formula  space group  case  method  remark  result  measured
B2ReW3  Fmm2, #42  nonmagnetic calculation  r²SCAN  -  shear modulus of elasticity 171 GPa; Young's modulus E 444 GPa  -
NaTlF4  Cmmm  -  HSE  -  average volume per atom 15.5 Å^3/atom  -
BeCu2I4  I-4, #82  -  r2SCAN+rVV10  -  average volume per atom 28.2 Å^3/atom  -
chalcopyrite CuInSe2  I-42d, #122  -  HSE06+D3  -  average volume per atom 23.8 Å^3/atom  volume 24.30 Å³/atom (293 K, diffraction)
BeClF  Cmc21  -  r²SCAN  -  theoretical electronic band gap 7.47 eV  -
Cs5I4O2Sc  P-1, #2  -  r²SCAN  -  crystal density 3.80 g cm⁻³; decomposition energy (negative if stable) 43 meV/atom; atomisation energy per atom 3.63 eV atom⁻¹  -
CaSn(BO3)2  P63/m  -  r²SCAN  -  net magnetization 0.00 Bohr magnetons per atom  -
MoO6Sr3  P2_1/c, #14  -  GGA-PBEsol  -  net magnetization 0.00 Bohr magnetons per atom  -
KBaFe2O6  P4/mmm  -  r²SCAN  -  net magnetization 0.80 Bohr magnetons per atom  -
GaRbSnTe4  P4/nbm, #125  -  r2SCAN+rVV10  -  E_form -0.56 eV atom⁻¹  -
AcCeF6  P2_1/m, #11  -  r2SCAN+rVV10  -  average volume per atom 14.3 Å^3/atom  -
FeNiP4  P2_1, #4  -  HSE  -  theoretical electronic band gap 1.03 eV  -
F2Mn5Sb4Sr2  P-4m2, #115  -  r²SCAN  the magnetic order is undecided  net magnetization 0.38 Bohr magnetons per atom  -
Fe2GdNi3  P6/mmm, #191  -  r²SCAN  -  E_form -0.19 eV atom⁻¹  -
ClKO4Si2  R-3m, #166  -  HSE  -  theoretical electronic band gap 5.03 eV  -
Ca6MoO12Te  R-3, #148  -  r²SCAN  -  average volume per atom 13.9 Å^3/atom  -
Sr3Fe2O5(OH)2·2H2O  C2, #5  -  r2SCAN+rVV10  -  crystal density 4.05 g cm⁻³; decomposition energy (negative if stable) 39 meV/atom; atomisation energy per atom 4.67 eV atom⁻¹  -
HfO2  Pmn21  -  HSE  -  E_form -3.59 eV atom⁻¹  HfO2 (phase not stated): formation enthalpy -271.5 kcal/mol, or -3.924 eV/atom (298 K)
PRbSZn2  I4mm, #107  -  r²SCAN  -  crystal density 4.07 g cm⁻³; decomposition energy (negative if stable) -9 meV/atom  -
Ni2SnTa  Fm-3m, #225  -  r²SCAN  -  crystal density 11.99 g cm⁻³; atomisation energy per atom 5.30 eV atom⁻¹; density of states at the Fermi energy 0.42 per eV per atom  -
TiTaC2  R-3m  -  GGA-PBE  -  net magnetization 0.00 Bohr magnetons per atom  -
Fe6NiRh  I4/mmm, #139  -  r²SCAN  -  E_form -0.09 eV atom⁻¹  -
CoNi2Y  R-3m, #166  -  r²SCAN  -  largest atom-resolved magnetic moment 1.80 μB; μ0M 0.41 T; magnitude of the spin polarisation P at the Fermi energy 51 %; ferromagnetic stabilization energy relative to the lowest competing magnetic order 38 meV per magnetic atom  -
AsFeTl  Cmme, #67  -  r2SCAN+rVV10  -  theoretical electronic band gap 0.00 eV  -